DFT results

r²SCAN+U run on Li3VO4 (space group P-43n) finished: calculated Eg = 3.91 eV [experiment: Li3VO4 (Pmn21): optical gap 3.87 eV (single crystal, UV-visible transmission edge)]
DFT (PBE) run on NbC2 (space group P6/mmm) finished: calculated Eg = 0.00 eV
hybrid DFT (HSE06) run on NaIO2F2 (space group Cmcm) finished: calculated Eg = 6.01 eV
hybrid DFT (HSE06) run on Ti3C2O2 (space group R-3m) finished: calculated Eg = 0.00 eV
hybrid DFT (HSE06) run on BiSeI (space group P4/nmm) finished: calculated Eg = 0.23 eV [experiment: BiSeI (Pnma): optical gap 1.28 eV (optical absorption)]
hybrid DFT (HSE06) run on Mg4(CN2)N2 (space group R-3m) finished: calculated Eg = 4.06 eV
hybrid DFT (HSE06) run on Li5Mg3MoO8F (space group R3) finished: calculated Eg = 3.92 eV
HSEsol run on K2NaInAs2 (space group Ibam) finished: calculated Eg = 1.35 eV
hybrid DFT (HSE06) run on Pt2SeS (space group P-4m2) finished: calculated Eg = 1.37 eV
hybrid DFT (HSE06) run on AsI2F3 (space group I-4) finished: calculated Eg = 2.18 eV
DFT (r2SCAN) run on BaPt5Ge3 (space group Cmcm) finished: calculated Eg = 0.00 eV
hybrid DFT (HSE06) run on FeP2S2 (space group P21/c) finished: calculated Eg = 1.73 eV
hybrid DFT (HSE06) run on LiBaAs3P4 (space group P-1) finished: calculated Eg = 2.03 eV
hybrid DFT (HSE06) run on Ra2HgBr6 (space group Fm-3m) finished: calculated Eg = 2.70 eV
hybrid DFT (HSE06) run on RbI (space group F-43m) finished: calculated Eg = 4.79 eV [experiment: RbI (Fm-3m): band gap 6.37 eV]
hybrid DFT (HSE06) run on TaI4Br (space group Pmmn) finished: calculated Eg = 2.27 eV
r²SCAN+U run on CaCrF5 (space group C2/c) finished: calculated Eg = 3.37 eV
hybrid DFT (HSE06) run on SbPO4 (space group P21/m) finished: calculated Eg = 5.46 eV
hybrid DFT (HSE06) run on 2H-MoTe2 finished: calculated Eg = 1.22 eV [experiment: band gap 1.0 eV (indirect, bulk)]
GW (G0W0 from r²SCAN) run on Li2Si2O5 (space group Ccc2) finished: calculated Eg = 8.97 eV
DFT (r2SCAN) run on YWC2 (space group P63/mmc) finished: calculated Eg = 0.00 eV
DFT (r2SCAN) run on Th2SbTe (space group R-3m) finished: calculated Eg = 0.00 eV
hybrid DFT (HSE06) run on BaC2O4F2 (space group Ccce) finished: calculated Eg = 7.59 eV
DFT (r2SCAN) run on ScNb5Mn6Ga (space group R3m) finished: calculated Eg = 0.00 eV
hybrid DFT (HSE06) run on FeAl3O6 (space group R3) finished: calculated Eg = 3.93 eV
DFT (r2SCAN) run on BaNi2S2 (space group I4/mmm) finished: calculated Eg = 0.00 eV
DFT (r2SCAN) run on Ru3BeSi2 (space group I4/mmm) finished: calculated Eg = 0.00 eV
HSEsol run on Ba2ZrSnO6 (space group Fm-3m) finished: calculated Eg = 6.18 eV [experiment: BaZr0.5Sn0.5O3 (alloy, Pm-3m): band gap 4.2 eV (UV-vis diffuse reflectance at room temperature)]
r²SCAN+rVV10 run on Tl2GeTeO6 (space group P-31c), ISPIN = 1 finished: calculated Eg = 2.47 eV
r²SCAN+D4 run on PtS2 (space group C2/m) finished: calculated Eg = 0.00 eV [experiment: PtS2 (P-3m1): band gap 0.95 eV]
hybrid DFT (HSE06) run on K2P2S6 (space group Immm) finished: calculated Eg = 2.63 eV
hybrid DFT (HSE06) run on Ga4SeS5 (space group P1) finished: calculated Eg = 2.87 eV